Calculated properties

Compound	Symmetry	Method	Cell volume per atom [A^3/atom]	expt.
L12 LuPd$_3$	-	optB88-vdW	16.9	volume 16.35 Å³/atom (diffraction)
CoGa$_3$	P4$_2$/mnm	revPBE+D3	15.1	volume 15.33 Å³/atom (diffraction)